[DFT-r2SCAN] ordered In0.25Ga0.5Al0.25Sb0.5As0.5 (No. 8): calculated energy band gap = 0.54 eV
[CAM-B3LYP] Cd3HgZn2Se6 (No. 1): calculated energy band gap = 3.74 eV
[DFT-HSE06] GeSiC (No. 156), -3% [0001] uniaxial strain: calculated energy band gap = 0.00 eV
[HSEsol] Ta2Co3Cu (No. 166): calculated energy band gap = 0.00 eV
[DFT-HSE06] BeCu2SnTe4 (I-4): calculated energy band gap = 0.90 eV
[DFT-HSE06] Au3AsS4 (No. 31) (remark: doubtful: it relaxed to a cell whose proportions differ from the given one's by over 8%): calculated energy band gap = 0.53 eV
[SCAN] GeSi6C (No. 160), 10 GPa: calculated energy band gap = 0.00 eV
[N12-SX] GaS (R-3m), +2.25% shear strain between [1-100] and [0001]: calculated energy band gap = 2.62 eV [lab value: GaS (3-layer polytype, R-3m): band gap 2.55 eV (film, room-temperature photoluminescence)]
[r2SCAN+D3(BJ)] Zr3S5Te (No. 156), +3% [11-20] uniaxial strain: calculated energy band gap = 0.00 eV
[DFT-HSE06] stannite-type Cu2HgGeS4: calculated energy band gap = 1.19 eV [lab value: Cu2HgGeS4 (high-temperature orthorhombic, Pmn21): band gap 1.6 eV]
[HSEsol] Hf2ZrIr6Pt3 (C2/m), +1.5% biaxial strain in the (001) plane, other dimensions held: calculated energy band gap = 0.00 eV
[WC] Al3PSb2 (No. 44), +3% isotropic strain within the (001) plane: calculated energy band gap = 0.78 eV
[DFT (LDA)] Ti2MoGeSi5 (No. 5): calculated energy band gap = 0.00 eV
[BEEF-vdW] MoCu3 (No. 123): calculated energy band gap = 0.00 eV
[DFT-HSE06] Sc2STeSe (No. 10): calculated energy band gap = 0.81 eV
[DFT-r2SCAN] BaLaAu4 (No. 65): calculated energy band gap = 0.00 eV